Computed values

D022 VNi3 (I4/mmm) by revPBE -> volume 11 Å3/atom [experiment: volume 11.14 Å³/atom (diffraction)]
pyrite-type MnS<sub>2</sub> by revTPSS -> volume 18 Å3/atom [experiment: volume 18.76 Å³/atom (diffraction)]